Simulation summary

Q: What does MACE-MPA-0 (machine-learned potential) give for Cr$_{3}$MoAs$_{4}$ (space group P2/m, #10) (remark: doubtful: it relaxed to a cell whose proportions differ from the given one's by over 8%)?
A: The volume is 16.2 Å³/atom.

Q: What does optB86b-vdW give for Fe$_{2}$Co$_{3}$Ni$_{3}$ (space group Pmmm, #47)?
A: The magnetic moment is 1.48 μB/atom.

Q: What does HSE give for niobium(V) oxide (Nb$_{2}$O$_{5}$) (space group Pmmn, #59)?
A: The calculated band gap is 3.40 eV.
As measured, Nb2O5 (phase not stated) has a band gap of 3.4 eV (n-type).

Task: estimate the HSE result for Mn$_{2}$TiSnO$_{6}$ (space group R3, #146) (on the lattice of Mn2ZrSnO6).
Answer: magnetic moment 0.00 μB/atom

Q: What does GW (G0W0 from PBE) give for rock-salt lead telluride?
A: The calculated band gap is 0.95 eV.
As measured, it has a band gap of 0.19 eV (rock salt, 4 K, earlier experiment).

Q: What does GGA-PBEsol give for PtNiGe2 (space group Pmn21) (-2% uniaxial strain along [010])?
A: The longest distance from Pt to its first shell of neighbours is 2.913 Å and the mean transverse strain is 0.856 %.

Q: What does GGA-PBEsol give for CuAl$_{7}$ (space group C2/m, #12)?
A: The shortest distance from Cu to its first shell of neighbours is 2.734 Å and the longest distance from Cu to its first shell of neighbours is 2.811 Å.

Task: estimate the GGA-PBEsol result for Pt$_{3}$NiSi$_{4}$ (space group R3, #146).
Answer: volume 13.9 Å³/atom